DFT results

- NaCl-type NaI: r2SCAN volume 34 A^3/atom [lab value: volume 33.90 Å³/atom (diffraction)]
- Ti2N2ClBr in Pmm2: PBE+D3(BJ) volume 17 A^3/atom
- Bi4Ti3O12 in C2/m: PET-MAD-S 1.6 (machine-learned potential) volume 13 A^3/atom [lab value: Bi4Ti3O12 (Fmmm): volume 12.97 Å³/atom (diffraction)]
- Na2Li2Ta3NbO12 in R3: SevenNet-0 (machine-learned potential) volume 12 A^3/atom